crystal & space group & system & theory & remark & ΔHf [eV per atom] & lab value \\
\hline
Pb₃SSe₂ & Immm & - & r²SCAN & - & -0.68 & - \\
CuPt-ordered InGaP2 & R3m & - & PET-OMat-S (machine-learned potential) & - & -0.29 & - \\
Bi₃Y₂LuO₉ & P31m & - & SevenNet-0 (machine-learned potential) & - & -2.36 & - \\
pyrite-type ZnSe2 & Pa-3 & - & PBE & - & -0.33 & - \\
MoRu₂IrO₈ & Pm & - & r²SCAN & - & -1.39 & - \\
Sn₃S₂Se₄ & C2/m & sheet, layer count 1 & PET-OMat-S+D3(BJ) (machine-learned potential) & - & -0.34 & - \\
NbWS4 & Pmma & - & SevenNet-0 (machine-learned potential) & doubtful: it includes the strain energy of another functional's geometry & -0.91 & - \\
HfZrW₃Ti₃Si₈ & Pmm2 & - & PBE & - & -0.31 & - \\
Sc3In2N5 & Immm & - & PBE & - & -0.99 & - \\
In₃GaSe₂S₂ & P3m1 & - & PBEsol+D3(BJ) & doubtful: it includes the strain energy of another functional's geometry & -0.49 & - \\
KFeCl₃ & Pnma & - & LDA & doubtful: it includes the strain energy of another functional's geometry & -1.46 & - \\
ordered Ge₀.₈Si₀.₂ & Imm2 & - & PET-MAD-S 1.6 (machine-learned potential) & - & 0.00 & - \\
Ti₄Ni₄SnGeSi₂ & Pm & - & r²SCAN & doubtful: it includes the strain energy of another functional's geometry & -0.67 & - \\
HfNbCN & P3m1 & - & SevenNet-l3i5 (machine-learned potential) & - & -1.11 & - \\
PdNiSi₂ & Pmn2₁ & - & PBEsol & - & -0.56 & - \\
Mg₅Zn₂O₇ & C2/m & - & MACE-MPA-0 (machine-learned potential) & - & -2.44 & - \\
LaNiBN & P4/nmm & - & r²SCAN & doubtful: it includes the strain energy of another functional's geometry & -1.07 & - \\
In₂Ga₂P₃Bi & Cm & - & r²SCAN & doubtful: it includes the strain energy of another functional's geometry & -0.25 & - \\
Si₅C₇ & Cm & - & LDA & doubtful: it includes the strain energy of another functional's geometry & 0.42 & - \\
alpha-HGaO2 & Pnma & - & PBE & doubtful: it includes the strain energy of another functional's geometry & -1.52 & formation enthalpy = -705.1 kJ/mol (powder, from solubility measurements and heat-capacity entropy) \\
PdAu & P-6m2 & - & optB88-vdW & doubtful: it includes the strain energy of another functional's geometry & -0.03 & - \\
AlInB6N4P4 & Pm & - & revTPSS & doubtful: it includes the strain energy of another functional's geometry & -0.06 & - \\
Ga2Al3Sb5 & Cm & - & PET-OMat-S (machine-learned potential) & - & -0.14 & - \\
VMoC₂ & R3̄m & - & vdW-DF-cx & doubtful: it includes the strain energy of another functional's geometry & -0.30 & - \\
Na3AsS2Se2 & P21 & - & revTPSS & doubtful: it includes the strain energy of another functional's geometry & -0.79 & - \\
ScPdZnAl & F4̄3m & - & PBE & - & -0.66 & - \\
Al₂InNP₂ & Pm & - & r²SCAN & - & -0.59 & - \\
SnGeO4 & C2 & - & revPBE & - & -1.35 & - \\
Y2Sc3InN6 & Pm & - & PBE & - & -1.36 & - \\
monoclinic HfO2 & P21/c & - & r2SCAN+D3(BJ) & - & -3.84 & formation enthalpy = -1140 kJ/mol, or -3.93 eV/atom (monoclinic, 298 K) \\
FeB-type titanium monoboride & - & - & PBE & doubtful: it includes the strain energy of another functional's geometry & -0.83 & formation enthalpy = -160 kJ/mol, or -0.829 eV/atom (298 K) \\
MgCd2Ag3 & P-3m1 & - & optB88-vdW & doubtful: it includes the strain energy of another functional's geometry & -0.15 & - \\